lanthanum lutetium oxide in P6̄m2 was studied in DFT-PBEsol, where its volume equals 19.6 Å³ per atom.
Mo3S3Se2Te in Cm (+0.75% biaxial strain in the (001) plane) was studied in GFN1-xTB (tight binding) (remark: doubtful: it relaxed to a cell whose proportions differ from the given one's by over 8%), where its calculated band gap equals 1.00 eV.
hexagonal LiZnSb in P63mc was studied in WC, where its calculated smallest direct gap equals 0.351 eV.
Within DFT (LDA), TiSTe in P3̄m1 ((0001) in-plane biaxial strain of -1.5%) is found to have a lowest optical phonon at the zone centre (negative if imaginary) of 46.07 cm⁻¹.
BeZn₃SeTeS₂ in Pmm2 was studied in PET-OMat-S (machine-learned potential), where its lowest optical phonon at the zone centre (negative if imaginary) equals 55.63 cm⁻¹.
Within hybrid DFT (HSE06), Cd₇Sn₃ in C2/m is found to have a density of states within about 0.2 eV of the Fermi level of 0.328 states/eV per atom.
Al₃Ru₂ in P3̄m1 was studied in DFT (r2SCAN), where its lowest optical phonon at the zone centre (negative if imaginary) equals 151.6 cm⁻¹.
Within TM, TiNbMoCu in F4̄3m ((001) in-plane biaxial strain of +0.5%) is found to have a volume of 15.4 Å³ per atom.
Within DFT-PBEsol, low cristobalite (silica) is found to have a lattice constant a of 5.047 Å, a lattice constant c of 7.038 Å, a density of 2.226 g/cm³, a mean distance to the nearest neighbour of 1.620 Å and a mean distance from Si to its 4 nearest neighbours of 1.620 Å. When it is measured, a = 4.97, c = 6.92 Å (α cristobalite) and the density is 2.3 g/cm³ (low cristobalite, 296 K).
Within PET-OMat-S (machine-learned potential), Ti₂TaAlC₂ in P6₃mc is found to have a bulk modulus of 171 GPa.
Within vdW-DF-cx, Ca₂MgO₃ in Immm (under an applied pressure of 3 GPa) is found to have a volume of 12.2 Å³ per atom.
ZrSn₂Se₆ in P3̄m1 was studied in HSE06+D3(BJ), where its calculated smallest direct gap equals 1.481 eV, its hole mass (harmonic mean over directions) equals 0.459 m_e, its shear modulus (Hill average) equals 26.37 GPa, its Young's modulus (Hill average) equals 65.28 GPa, its elastic constant C11 equals 123.9 GPa and its elastic constant C12 equals 30.22 GPa.
Within DFT (r2SCAN), LiAg₃I₄ in I4̄2m is found to have a hole mass (harmonic mean over directions) of 0.615 m_e.
Within DFT (r2SCAN), CdHgSe₂ in Pmn2₁ is found to have a lowest optical phonon at the zone centre (negative if imaginary) of 17.60 cm⁻¹, a mean lattice thermal conductivity at 300 K of 0.863 W/(m K) and a mean lattice thermal conductivity at 300 K with a single isotope of each element of 0.866 W/(m K).
Within rev-vdW-DF2, YSI in R3̄m is found to have a lowest optical phonon at the zone centre (negative if imaginary) of 50.25 cm⁻¹, a mean lattice thermal conductivity at 300 K of 1.821 W/(m K), a lattice thermal conductivity across the c axis at 300 K of 2.408 W/(m K), a lattice thermal conductivity along the c axis at 300 K of 0.649 W/(m K) and a mean lattice thermal conductivity at 300 K with a single isotope of each element of 1.825 W/(m K).
AuGaSe₂ in I4̄2m was studied in DFT-PBEsol, where its elastic constant C33 equals 38.53 GPa, its elastic constant C44 equals 1.61 GPa and its Poisson's ratio (Hill average) equals 0.358.
Zn₂Sn₃O₈ in C2/m was studied in r2SCAN+D3(BJ), where its calculated band gap equals 2.16 eV.
stannite Cu₂HgSiTe₄ in I4̄2m was studied in hybrid DFT (HSE06), where its calculated smallest direct gap equals 0.838 eV.
Within DFT-PBEsol, beta-germanium nitride (under an applied pressure of 5 GPa) (remark: without LO-TO splitting) is found to have a highest zone-center phonon of 919 cm⁻¹. In the lab, Ge3N4 (Fd-3m) at ambient pressure shows a highest zone-centre phonon of 856 cm⁻¹ (powder, Raman spectroscopy).
Mg5STe4 in Imm2 was studied in DFT (LDA), where its volume equals 30.0 Å³ per atom.
Within SCAN+rVV10, TiRhAs in F4̄3m is found to have a volume of 16.4 Å³ per atom. When TiRhAs (Pnma) is measured, the volume is 14.88 Å³/atom (diffraction).
RbLiSnCl6 in P312 was studied in r2SCAN+D3(BJ) (remark: doubtful), where its hole mass (harmonic mean over directions) equals 5.470 m_e.
titanium dibromide in R3m was studied in optB88-vdW (remark: without LO-TO splitting), where its highest zone-center phonon equals 310 cm⁻¹.
Pb₂SnSSe₂ in I4mm was studied in TASK, where its calculated smallest direct gap equals 0.830 eV.
Pd2Fe7 in P-31m (on the lattice of Co2Fe7) was studied in DFT (LDA), where its magnetic moment equals 0.03 μB per atom.
HSbS₂ in C2/m was studied in DFT (LDA), where its volume equals 19.2 Å³ per atom.
BaPb₂Br₅Cl in Cm was studied in DFT (r2SCAN), where its density equals 4.992 g/cm³, its mean distance to the nearest neighbour equals 3.043 Å, its lattice constant a equals 18.01 Å, its lattice constant b equals 4.802 Å, its lattice constant c equals 7.642 Å and its β of the conventional cell equals 96.59 °.
Within r2SCAN+rVV10, orthorhombic copper germanate ((001) in-plane biaxial strain of +1%) (remark: not the ground state) is found to have a largest spin moment on one atom of 0.689 μB.
YAuIn in P-62m was studied in hybrid DFT (HSE06), where its lowest optical phonon at the zone centre (negative if imaginary) equals 69.62 cm⁻¹.
In₂GaAlO₆ in P6̄m2 (under an applied pressure of 10 GPa) was studied in PBEsol+D3(BJ), where its volume equals 10.7 Å³ per atom.
CdZnSSe in Pmm2 was studied in PBEsol+D3(BJ), where its volume equals 22.7 Å³ per atom.
β-silicon carbide ((111) in-plane biaxial strain of +4.5%) was studied in WC, where its calculated band gap equals 1.00 eV. In experiments on unstrained SiC (3C, F-43m), the band gap is 2.3 eV (indirect).